Simulation summary

## NaMnO2 (P2/c)
SevenNet-0 (machine-learned potential) results
volume: 11 Å³/atom
measured: NaMnO2 (C2/m): volume = 10.70 Å³/atom (diffraction)

## LaIrSi2 (Cmcm)
DFT-PBEsol results
volume: 19 Å³/atom

## Nb2Co2Al (Immm)
DFT-PBEsol results
volume: 14 Å³/atom

## C14H8Hg2I4S6 (P-1)
r2SCAN+D3(BJ) results
volume: 18 Å³/atom
measured: volume = 17.91 Å³/atom (100 K, diffraction)

## MgHg2Hf3Ti3Ag3 (Cmm2)
DFT-PBEsol results
volume: 19 Å³/atom

## NaAlS2 (R3m)
DFT-r2SCAN results
volume: 20 Å³/atom

## In4Al2Sb3As3 (P-4m2), under biaxial strain of +2.4% in the (001) plane
DFT-r2SCAN results
volume: 30 Å³/atom

## PtIn2 (I4/mcm)
DFT-PBEsol results
volume: 20 Å³/atom
measured: PtIn2 (Fm-3m): volume = 21.48 Å³/atom (diffraction)

## NaYSSe (R3m)
SevenNet-l3i5 (machine-learned potential) results
volume: 25 Å³/atom

## Cu4AgAl5 (P4/mmm)
DFT-PBEsol results
volume: 14 Å³/atom

## ordered Cs2Rb2Zn0.5Hg0.5Bi2 (C2/m), at a pressure of 0.5 GPa
r2SCAN+D3(BJ) results
volume: 51 Å³/atom

## CoCu3Al6 (P3m1)
MACE-MPA-0 (machine-learned potential) results
volume: 14 Å³/atom

## ordered KIn0.5Ga0.5Sb (Cm)
LAK results
volume: 36 Å³/atom

## Nb8Co4SnSb3 (Cm), under biaxial strain of -3.6% in the (100) plane
DFT-PBEsol results
volume: 17 Å³/atom

## Co3Zn2Ge (P-3m1)
DFT-PBEsol results
volume: 11 Å³/atom

## Cd3Zn4SSe6 (Cm)
DFT-r2SCAN results
volume: 25 Å³/atom

## Sn6NO (R-3)
DFT-HSE06 results
volume: 21 Å³/atom

## C14H8S6 (P21/c), at 1 GPa
r2SCAN+D3(BJ) results
volume: 12 Å³/atom
measured: C14H8S6 (P21/c) at ambient pressure: volume = 13.42 Å³/atom (298 K, diffraction)

## Co2PdSiO4 (Fmm2), under biaxial strain of +3% in the (001) plane
MACE-MPA-0 (machine-learned potential) results
volume: 12 Å³/atom

## ScMn2B6 (Immm), AFM, alternating (010) planes
DFT-PBEsol results
volume: 8 Å³/atom

## ordered Sb2S0.5Se2.5 (C2/m), under biaxial strain of -3.6% in the (001) plane
DFT-r2SCAN results
volume: 28 Å³/atom

## AgCu2O4 (Imma), under biaxial strain of -1.5% in the (010) plane
DFT-PBEsol results
volume: 12 Å³/atom

## akimotoite (magnesium metasilicate) (R-3)
PET-OMAD-S+D3(BJ) (machine-learned potential) results
volume: 9 Å³/atom
measured: volume = 8.75 Å³/atom (diffraction)

## Ni2Ag4Cu3Sn3 (P3m1)
DFT-r2SCAN results
volume: 16 Å³/atom

## C2H4FNS (P-1)
r2SCAN+D3(BJ) results
remark: doubtful
volume: 11 Å³/atom

## Mg2TiO4 (Imma), at 16 GPa
GAM results
volume: 10 Å³/atom

## BaPb2Ag3O6 (C2/m)
DFT-PBEsol results
volume: 16 Å³/atom

## Mn5Ni (Amm2), +2% uniaxial strain along [010]
DFT-r2SCAN results
volume: 10 Å³/atom

## In2AgP (Cmcm)
MS-PBEl results
volume: 22 Å³/atom

## W3Co2Al3 (P-62m)
EAM (force field) results
volume: 16 Å³/atom

## ferroelectric lithium tantalate
DFT-PBEsol results
volume: 11 Å³/atom
measured: volume = 10.57 Å³/atom (293 K, diffraction)

## SrMnSb2 (P4/nmm), +0.75% biaxial strain in the (001) plane
DFT-PBEsol results
volume: 27 Å³/atom